{"compound": "rhombohedral SnZrCa2O6", "space_group": "R3, No. 146", "method": "r2SCAN shifted to the HSE06 gap", "direct absorption edge (α = 1 μm⁻¹) [eV]": 6.20, "theoretical optical absorption onset relative to Eg [eV]": 0.21, "direct absorption edge (α = 10 μm⁻¹) [eV]": 6.46, "α at 589 nm (direct transitions only) [per μm]": 0.00, "maximum theoretical PV efficiency for a 0.5-micrometer-thick absorber (direct absorption only) [%]": 0.0}
{"compound": "orthorhombic AgLaSrS3", "space_group": "Cmcm, No. 63", "method": "r2SCAN+rVV10", "Ag–S nearest-neighbor distance [Å]": 2.51, "La–S nearest-neighbor distance [Å]": 2.90, "Sr–S nearest-neighbor distance [Å]": 2.98}
{"compound": "rhombohedral Ga2Zn2Pt2Sc", "space_group": "R-3m, No. 166", "method": "r2SCAN", "imaginary part of the interband dielectric function at 3 eV": 12, "imaginary part of the interband dielectric function at 5 eV": 8.0}
{"compound": "monoclinic PdTa2S6", "space_group": "C2/m, No. 12", "method": "HSE06", "theoretical Eg (direct) [eV]": 0.66, "theoretical fundamental gap including spin–orbit effects [eV]": 0.31, "theoretical smallest direct gap including spin–orbit coupling (SOC) [eV]": 0.67, "observed": "PdTa2S6 (C2/m): band gap = 0.82 eV (nanostructure, 3 layers)"}
{"compound": "orthorhombic LaGe", "space_group": "Cmcm, No. 63", "method": "r2SCAN", "5d-projected local density of states at the Fermi level per eV per lanthanum atom": 0.70, "4f-projected local density of states at the Fermi level per eV per lanthanum atom": 0.085, "4s-projected local density of states at the Fermi level per eV per germanium atom": 0.029, "4p-projected local density of states at the Fermi level per eV per germanium atom": 0.22}
{"compound": "orthorhombic HgAg2GeTe2S2", "space_group": "Fmm2, No. 42", "method": "HSE06", "theoretical Eg (direct) [eV]": 0.55, "theoretical fundamental gap including spin–orbit effects [eV]": 0.42, "theoretical smallest direct gap including spin–orbit coupling (SOC) [eV]": 0.53}
{"compound": "orthorhombic Al2Zn10La", "space_group": "Fmmm, No. 69", "method": "r2SCAN", "real part ε1 of the complex permittivity for 633 nm light": -19, "imaginary dielectric function ε2(633 nm)": 47}
{"compound": "tetragonal Ga2Zr5Sb", "space_group": "I4/mcm, No. 140", "method": "r2SCAN", "imaginary part of the interband dielectric function at 0.5 eV": 76, "imaginary part of the interband dielectric function at 0.75 eV": 41, "imaginary part of the interband dielectric function at 1 eV": 27, "imaginary part of the interband dielectric function at 1.25 eV": 20, "imaginary part of the interband dielectric function at 1.5 eV": 18, "imaginary part of the interband dielectric function at 2 eV": 14}
{"compound": "orthorhombic Ru3CrV4", "space_group": "Pmmm, No. 47", "method": "r2SCAN", "formation energy from the elements [eV/atom]": -0.30}
{"compound": "Cs4InSbBr12", "space_group": "P4/mmm", "method": "r2SCAN+rVV10", "principal EFG component Vzz at the Cs site [×10²¹ V/m²]": -1.89, "EFG asymmetry (Cs)": 0.57, "Cs NQCC (absolute value) [MHz]": 0.157, "highest nuclear quadrupole resonance frequency of cesium [MHz]": 0.032, "principal EFG component Vzz at the In site [×10²¹ V/m²]": 2.41, "EFG asymmetry (In)": 0.00}
{"compound": "monoclinic CuY4Se2S", "space_group": "P2/m, No. 10", "method": "r2SCAN", "formation energy from the elements [eV/atom]": -1.64}
{"compound": "Li2TaNbOs2Si2", "space_group": "P-4m2", "method": "r2SCAN shifted to the HSE06 gap", "ordinary index no at 589 nm (E ⊥ c)": 5.82, "nc(589 nm)": 5.84}
{"compound": "orthorhombic MoLiSiO4", "space_group": "Cmcm, No. 63", "method": "r2SCAN+U", "⟨μ_spin(Mo)⟩ including induced moments [μ_B]": 3}
{"compound": "Ag5In3", "space_group": "Cmmm", "method": "r2SCAN", "450 nm reflectance [%]": 75, "550 nm reflectance [%]": 80, "633 nm reflectance [%]": 82, "650 nm reflectance [%]": 82}
{"compound": "rhombohedral Al15Er4Gd", "space_group": "R-3m, No. 166", "method": "r2SCAN", "electron occupation of the 5d subshell per gadolinium atom": 2.8, "centre of gravity of the occupied Gd 5d states with respect to the Fermi energy [eV]": -2.44, "electron occupation of the 4f subshell per gadolinium atom": 7.0, "centre of gravity of the occupied Gd 4f states with respect to the Fermi energy [eV]": -4.94, "electron occupation of the 5d subshell per erbium atom": 2.7, "centre of gravity of the occupied Er 5d states with respect to the Fermi energy [eV]": -2.46}
{"compound": "monoclinic Bi2Pd4Sr3", "space_group": "C2/m, No. 12", "method": "HSE06", "theoretical bandgap energy [eV]": 0.00}
{"compound": "triclinic C12H14CdN4O6", "space_group": "P-1, No. 2", "method": "r2SCAN+rVV10", "⟨V_Bader⟩(Cd) [Å3]": 15.5, "⟨V_Bader⟩(C) [Å3]": 8.4, "⟨V_Bader⟩(O) [Å3]": 17.6, "⟨V_Bader⟩(N) [Å3]": 14.1, "⟨V_Bader⟩(H) [Å3]": 4.9}
{"compound": "monoclinic Cu5LiBr12", "space_group": "C2/m, No. 12", "method": "r2SCAN+rVV10", "formation energy from the elements [eV/atom]": -0.52}
{"compound": "CaGaIrO6", "space_group": "P-31c", "method": "r2SCAN", "D(EF) with spin-orbit interaction [per eV per atom]": 0.34}
{"compound": "orthorhombic Bi3Ag", "space_group": "Imm2, No. 44", "method": "r2SCAN+rVV10", "mean atomic volume [A^3/atom]": 28.8}
{"compound": "Sr2Pd6GaP", "space_group": "R-3m", "method": "r2SCAN", "real part ε1 of the complex permittivity for 633 nm light": 0.90, "imaginary dielectric function ε2(633 nm)": 17}
{"compound": "monoclinic BaTe4O9", "space_group": "C2/c, No. 15", "method": "r2SCAN", "theoretical bandgap energy [eV]": 3.54}
{"compound": "hexagonal FeI3O9", "space_group": "P6_3, No. 173", "method": "r2SCAN", "stiffness matrix element C11 [GPa]": 73.1, "stiffness matrix element C12 [GPa]": 23.7, "stiffness matrix element C13 [GPa]": 26.5, "stiffness matrix element C33 [GPa]": 31.8, "stiffness matrix element C44 [GPa]": 20.9}
{"compound": "orthorhombic Ga2Mg4Ba", "space_group": "Cmmm, No. 65", "method": "r2SCAN", "remark": "metallic, and in good metals electrons carry most of the heat", "Pugh's ductility index (B/G)": 1.42, "speed of longitudinal sound waves [km/s]": 4.67, "vt [km/s]": 2.81, "Debye sound velocity vD [km/s]": 3.11, "θD [K]": 317, "minimum lattice contribution to the thermal conductivity [W m⁻¹ K⁻¹]": 0.67}
{"compound": "monoclinic C5H11NNiO7S", "space_group": "P2_1, No. 4", "method": "r2SCAN+rVV10", "E_hull [meV per atom]": 122, "cohesive energy of the solid [eV/atom]": 4.47, "ρ_calc [g/cm³]": 2.06}
{"compound": "BaCe2ZnP4", "space_group": "Cmcm", "method": "r2SCAN+rVV10", "electron DOS mass mde [m₀]": 2.5, "300 K effective density of conduction-band states NC [cm⁻³]": 9.9e+19, "CB1–CB2 separation [eV]": 0.00, "effective hole mass [m₀]": 1.8, "hole DOS effective mass [m₀]": 4.0, "effective density of states for holes at T = 300 K [cm⁻³]": 2e+20}
{"compound": "trigonal Nb2Ti2La2Ba3O15", "space_group": "P-3m1, No. 164", "method": "HSE06", "theoretical bandgap energy [eV]": 4.03}
{"compound": "Sr3S2Cl2", "space_group": "C2/m", "method": "r2SCAN+rVV10", "electron DOS mass mde [m₀]": 0.91, "300 K effective density of conduction-band states NC [cm⁻³]": 2.2e+19, "CB1–CB2 separation [eV]": 1.21, "effective hole mass [m₀]": 2.3, "hole DOS effective mass [m₀]": 4.3, "effective density of states for holes at T = 300 K [cm⁻³]": 2.3e+20}
{"compound": "orthorhombic AlLi3SiO5", "space_group": "Pna2_1, No. 33", "method": "r2SCAN", "stiffness matrix element C44 [GPa]": 67.0, "stiffness matrix element C55 [GPa]": 57.5, "stiffness matrix element C66 [GPa]": 55.5}
{"compound": "orthorhombic BeGeN2", "space_group": "Pna2_1, No. 33", "method": "r2SCAN", "principal EFG component Vzz at the Be site [×10²¹ V/m²]": 0.05, "EFG asymmetry (Be)": 0.69, "Be NQCC (absolute value) [MHz]": 0.064, "highest nuclear quadrupole resonance frequency of beryllium [MHz]": 0.034, "principal EFG component Vzz at the Ge site [×10²¹ V/m²]": -1.65, "EFG asymmetry (Ge)": 0.44}
{"compound": "PtInF6", "space_group": "P-1", "method": "r2SCAN", "principal EFG component Vzz at the In site [×10²¹ V/m²]": -12.4, "EFG asymmetry (In)": 0.07, "In NQCC (absolute value) [MHz]": 232, "highest nuclear quadrupole resonance frequency of indium [MHz]": 38.7}
{"compound": "Ba4AsSBr2", "space_group": "P2/m", "method": "r2SCAN+rVV10", "mean net atomic charge of Ba from Bader analysis [e]": 1.32, "mean net atomic charge of As from Bader analysis [e]": -1.91, "mean net atomic charge of S from Bader analysis [e]": -1.54, "mean net atomic charge of Br from Bader analysis [e]": -0.91}